Simulation summary

## CdZrN2 (No. 141)
BEEF-vdW results
elastic constant C13: 116.3 GPa
elastic constant C33: 171.6 GPa
elastic constant C44: 90.80 GPa
Poisson's ratio νH in the Hill approximation: 0.292
longitudinal wave velocity of the polycrystalline aggregate: 6.045 km/s
S-wave velocity of the polycrystalline material: 3.279 km/s

## CaScAl6 (No. 123), biaxially strained by +3% in the (001) plane
DFT-HSE06 results
theoretical band-gap energy: 0.0 eV

## ScGaO3 (No. 15)
DFT-PBEsol results
formation enthalpy: -2.8 eV/atom

## CrPt7 (No. 139), ε_[001] = +3%, uniaxial
DFT-r2SCAN results
mean atomic volume: 15 Å³ per atom

## RbKInSb (P-6m2)
TASK results
DOS within ~0.2 eV of EF: 0.455 states/eV per atom

## Ba2Pd6GaAs (R-3m), -0.5% uniaxial strain along [0001]
DFT-PBEsol results
mean atomic volume: 21 Å³ per atom

## TiGe2SiO8 (No. 65)
DFT-r2SCAN results
harmonic mean of the directional hole effective masses: 1.523 m_e

## Fe2Co2Cu5Au3 (Cm), -1.5% biaxial strain in the (001) plane, other dimensions held
DFT-PBEsol results
average nearest-neighbor distance: 2.455 angstrom
minimum first-shell coordination distance d_min of Co: 2.323 angstrom
longest Co bond length in the first coordination shell: 2.852 angstrom

## Ba2TiTaO6 (No. 225), 4.5 GPa
revTPSS results
mean atomic volume: 13 Å³ per atom

## Sn2H4O2SSe (Pc)
r2SCAN+rVV10 results
mass density: 3.963 g/cm^3
average nearest-neighbor distance: 1.735 angstrom
lattice parameter along the a axis: 5.942 angstrom
length of lattice vector b: 6.366 angstrom
c-axis length: 9.015 angstrom
lattice parameter β (conventional cell): 109.1 deg

## SnSi3 (No. 156)
GFN1-xTB (tight binding) results
mean atomic volume: 24 Å³ per atom

## Y4Co2Sn5 (No. 12)
DFT-PBEsol results
formation enthalpy: -0.7 eV/atom

## Zn2InSb2 (P-3m1)
DFT-r2SCAN results
lattice parameter along the a axis: 4.363 angstrom
c-axis length: 7.587 angstrom
mass density: 6.492 g/cm^3
average nearest-neighbor distance: 2.814 angstrom
minimum In–neighbor distance d_min: 3.149 angstrom

## Tl3GaAlSb5 (Imm2), +0.8% biaxial strain in the (010) plane
PET-OMat-S (machine-learned potential) results
mean atomic volume: 36 Å³ per atom

## pyrite-type SiO2 (Pa-3)
DFT-r2SCAN results
mean atomic volume: 7 Å³ per atom
experiment: SiO2 (P3221): volume 12.58 Å³/atom (298 K, diffraction)

## BaCa3Se4 (Cmmm), on the lattice of BaCa3S4
DFT-r2SCAN results
theoretical direct band gap: 2.089 eV